crystal & space group & case & functional & remark & result & experimental value \\
\hline
La₄Cu₃Ge & Pmm2, no. 25 & - & HSE06 hybrid DFT & - & formation energy -0.3 eV atom⁻¹ & - \\
SrPbF₆ & R3̄, no. 148 & - & r2SCAN meta-GGA & doubtful & hole effective mass mh* harmonically averaged over directions 3.552 mₑ & - \\
ordered Hf₀.₅Zr₀.₅Au & P4mm, no. 99 & - & r2SCAN meta-GGA & - & volume 20 Å^3/atom & - \\
LiNbOsSn & F-43m & - & rev-vdW-DF2 & without LO-TO splitting & highest phonon wavenumber at q = 0 (without LO–TO splitting) 394 cm-1 & - \\
B2PSb & R3m & - & r2SCAN meta-GGA & - & computed minimum direct band gap 1.688 eV & - \\
MgPbTi2O6 & Pmm2 & - & DFT (PBEsol) & - & modulus of rigidity (Hill average) 23.23 GPa; modulus of elasticity (Hill average) 62.25 GPa; Poisson's ratio from the Hill-averaged bulk and shear moduli 0.340; polycrystalline P-wave velocity 4.154 km s⁻¹; transverse wave speed cT in a polycrystalline solid 2.046 km s⁻¹ & - \\
ordered Mg₀.₂₅Zn₀.₇₅O & Pm, no. 6 & - & r2SCAN meta-GGA & - & formation energy -1.9 eV atom⁻¹ & - \\
Y₃InS & Pm3̄m, no. 221 & - & MS-PBEl & - & formation energy -1.0 eV atom⁻¹ & - \\
MnO & P6₃mc, no. 186 & on the lattice of CdO & HISS & without LO-TO splitting & highest phonon wavenumber at q = 0 (without LO–TO splitting) 426 cm-1 & unstrained MnO (Fm-3m): highest zone-centre phonon 267 cm⁻¹ (295 K, infrared reflectivity) \\
La₂BiSb & P4/mmm, no. 123 & - & DFT (PBEsol) & - & formation energy -1.2 eV atom⁻¹ & - \\
InTaO₄ & C2/m, no. 12 & +1.5% uniaxial strain along [010] & r2SCAN+D3(BJ) & without LO-TO splitting & highest phonon wavenumber at q = 0 (without LO–TO splitting) 918 cm-1 & unstrained InTaO4 (P2/c): highest zone-centre phonon 829 cm⁻¹ (powder, Raman scattering) \\
TaPtGa & P63/mmc & - & optB88-vdW & - & electronic density of states near the Fermi level (within about 0.2 eV) 0.666 states/eV per atom & - \\
L21 NbRu₂Al & - & - & optB86b-vdW & without LO-TO splitting & highest phonon wavenumber at q = 0 (without LO–TO splitting) 302 cm-1 & - \\
Nb₂Si & P6₃/mmc, no. 194 & - & r2SCAN meta-GGA & - & electronic density of states near the Fermi level (within about 0.2 eV) 0.813 states/eV per atom; unscreened plasma energy averaged over polarisation directions 4.971 eV; ħω_p,ab 5.002 eV; Drude plasma energy ħω_p along the c axis 4.909 eV; direction-averaged resistivity scaling figure of merit (ρ0λ) 9.514 10⁻¹⁶ Ω m²; basal-plane ρλ 8.586 10⁻¹⁶ Ω m² & - \\
TiGeSi & F222, no. 22 & - & HISS & - & electronic density of states near the Fermi level (within about 0.2 eV) 0.261 states/eV per atom & - \\
NbTi & Cmmm, no. 65 & - & DFT-LDA & - & electronic density of states near the Fermi level (within about 0.2 eV) 1.616 states/eV per atom; Fermi-surface average of vF 3.783 10⁵ m/s & - \\